| Crystal | Space group | System | Method | Remark | Result | measured |
|---|---|---|---|---|---|---|
| PdAg$_{2}$F$_{4}$ | - | (010)-oriented film, about 9 Å thick (on the ordered crystal's own axes) | HSE06 | - | calculated band gap 3.1 eV | - |
| plutonium bismuthide (PuBi) | #225 | - | GGA-PBEsol | not the ground state | net moment 2.5 μB per atom | - |
| Si5CGe4 | Cm | (010) surface, 3.7 Å film | N12-SX | - | calculated band gap 1.3 eV | - |
| InPd$_{2}$Zr$_{2}$Sb | #122 | - | GGA-PBEsol | doubtful | hole mass (harmonic mean over directions) 0.701 m_e | - |
| 2H-NbSe2 | P63/mmc | - | GFN1-xTB (tight binding) | doubtful: the cells may differ in a second way, such as a distortion that only some of them made, so their differences needn't come from the stated change | density of states within about 0.4 eV of the Fermi level 1.123 states/eV per atom | - |
| 2H delafossite CuYO$_{2}$ | - | $\mathrm{Ce_{Y}}$, 1 in 8 | r²SCAN | - | net spin moment of the cell 1 μB; largest spin moment on one atom 0.823 μB | - |
| (010) Al$_{2}$Au$_{4}$Sr$_{3}$ surface | #12 | 4.6 Å film | HSE06 | - | calculated band gap 0.0 eV | - |
| PtAcI | - | two-dimensional crystal | WC | - | calculated widest gap near the Fermi level 0.764 eV; calculated gap between filled and empty levels 0.764 eV | - |
| (001) Ta$_{3}$Hf$_{2}$ surface | #12 | 14.5 Å film | r²SCAN+rVV10+SOC | - | work function 3.5 eV | - |
| (10$\bar{1}$0) AlCu$_{2}$ surface | #164 | 10.7 Å film | EAM (force field) | doubtful: the cell's symmetry or starting geometry may have kept it from a lower structure | surface energy 1.4 J/m² | - |
| BaCaPd10 | Pmmm | neutral Pd vacancy (site 3 of 5), 24-atom cell, from the pure elements | GGA-PBEsol | - | defect formation energy 1.1 eV | - |
| Nb$_{4}$InC$_{2}$Bi | #187 | - | r²SCAN | - | density of states within about 0.2 eV of the Fermi level 0.444 states/eV per atom | - |
| fluorite-type PtAl2 | Fm-3m | Cd substituting for Pt, 1 in 16 | GGA-PBEsol | doubtful | substitution energy 2.9 eV | - |
| ZnAl2GeN4 | I-42m | Bi substituting for Zn, 1 in 5 | r²SCAN | - | lattice constant a 4.525 Å; lattice constant c 8.782 Å; mean distance from the doped site to its 4 nearest neighbours 2.328 Å; change in volume per atom 3.533 % | - |
| Mn$_{3}$Cr$_{4}$CeO$_{12}$ | #204 | neutral $\mathrm{V_{Cr}}$, 40-atom cell | GGA-PBEsol | not the ground state | largest spin moment on one atom 3.151 μB | - |
| ordered Hf$_{0.25}$Ti$_{0.75}$MoC$_{2}$ | #10 | neutral $\mathrm{V_{C}}$ (site 1 of 3), 32-atom cell | GGA-PBEsol | - | density of states within about 0.4 eV of the Fermi level 0.345 states/eV per atom | - |
| TiRh5Ga4 | P4/mmm | (110) surface, 8.3 Å film | r²SCAN+SOC | - | work function 4.7 eV | - |
| Ti6CoIn2 | P-62m | - | r²SCAN | - | density of states within about 0.4 eV of the Fermi level 1.149 states/eV per atom | - |
| MgBaSiS$_{4}$ | #11 | neutral $\mathrm{V_{S}}$ (site 1 of 3), 28-atom cell | GAM | - | calculated widest gap near the Fermi level 2.512 eV; calculated gap between filled and empty levels 2.512 eV | - |
| L10 CoNi | P4/mmm | (110) surface, 8.6 Å film | r²SCAN+SOC | - | density of states within about 0.2 eV of the Fermi level 0.838 states/eV per atom; largest spin moment on one atom 2.103 μB; largest orbital moment on one atom, in size 0.084 μB | - |
| Al$_{2}$NiSr | #63 | - | r²SCAN | - | volume 21 Å³ per atom | - |
| Pt$_{4}$BaB$_{4}$ | #87 | - | r²SCAN+SOC | doubtful: it includes the strain energy of another functional's geometry | energy of formation -0.4 eV per atom | - |
| reidite (zirconium(IV) silicate) | #88 | - | ωB97X | - | calculated widest gap near the Fermi level 11.46 eV; calculated gap between filled and empty levels 11.46 eV | ZrSiO4 (I41/amd): band gap = 7.1 eV (estimate from synchrotron-excited luminescence spectra) |
| Zn$_{3}$LaMg$_{2}$ | #191 | - | vdW-DF2 | - | density of states within about 0.4 eV of the Fermi level 0.549 states/eV per atom | - |
| MgCd7Ga | Fmm2 | - | HSE06 | - | volume 22 Å³ per atom | - |
| La$_{3}$CSb | #221 | $\mathrm{Y_{La}}$, 1 in 24 | SCAN+rVV10 | doubtful: it includes the strain energy of another functional's geometry | substitution energy 0.0 eV | - |
| (110) Ni$_{7}$Ir$_{3}$ surface | #12 | 10.4 Å film | r²SCAN | - | calculated band gap 0.0 eV | - |
| Sc2HfIr3 | P4/mmm | (110) surface, 4.4 Å film | r²SCAN | - | surface energy 1.8 J/m² | - |
| ilmenite-type zinc metagermanate | #148 | $\mathrm{Co_{Zn}}$, 1 in 8 | RS-DDH | - | calculated widest gap near the Fermi level 4.318 eV; calculated gap between filled and empty levels 4.318 eV; net spin moment of the cell 3 μB; largest spin moment on one atom 2.674 μB | - |
| In$_{2}$PtMg$_{6}$ | #157 | $\mathrm{Ag_{In}}$, 1 in 12 | GGA-PBEsol | - | density of states within about 0.4 eV of the Fermi level 0.353 states/eV per atom | - |
| Bi$_{4}$InSe$_{7}$ | #164 | neutral $\mathrm{V_{Se}}$ (site 3 of 4), 36-atom cell | r²SCAN+D3(BJ) | - | mean outward shift of the defect site's first shell of neighbours -0.186 Å; largest shift of a host atom 0.187 Å | - |
| ZnNiPd$_{2}$Sc$_{4}$ | #166 | - | GGA-PBEsol | - | density of states within about 0.2 eV of the Fermi level 0.765 states/eV per atom; shear modulus (Hill average) 34.70 GPa; Young's modulus (Hill average) 94.32 GPa; elastic constant C11 165.5 GPa; elastic constant C12 89.59 GPa; elastic constant C13 79.75 GPa | - |